DFT results

Within PET-OMAD-S (machine-learned potential), OsAl₂ (I4/mmm, #139) (under biaxial strain of -0.8% in the (001) plane) (remark: without LO-TO splitting) is found to have an ω_max(Γ) of 447 cm-1. Within DFT-r2SCAN, B19 TiPd (Pmma) (+4.5% uniaxial strain along [010]) (remark: without LO-TO splitting) is found to have an ω_max(Γ) of 230 cm-1. When unstrained InSe (gamma (layered), R3m) is measured, the highest zone-centre phonon is 227 cm⁻¹ (Raman). gamma-InSe (R3m) (-0.5% biaxial strain in the (0001) plane) was studied in PET-MAD-S 1.6+D3(BJ) (machine-learned potential) (remark: without LO-TO splitting), where its ω_max(Γ) equals 236 cm-1. Cd4SSeTe2 (Pm) (at 1 GPa) was studied in Stillinger-Weber (force field) (remark: without LO-TO splitting), where its ω_max(Γ) equals 345 cm-1. Within PET-OMat-S (machine-learned potential), B2 AgSc (Pm-3m, #221) (remark: without LO-TO splitting) is found to have an ω_max(Γ) of 159 cm-1. FeSi-type OsSi was studied in DFT-PBEsol (remark: without LO-TO splitting), where its ω_max(Γ) equals 478 cm-1. B₂NP (Cmm2, #35) (6 GPa) was studied in PET-OMAD-S+D3(BJ) (machine-learned potential) (remark: without LO-TO splitting), where its ω_max(Γ) equals 1277 cm-1. Within DFT-PBE, NaGe₂N₃ (Cmc2₁, #36) (uniaxially strained by -2.25% along [010]) (remark: without LO-TO splitting) is found to have an ω_max(Γ) of 870 cm-1.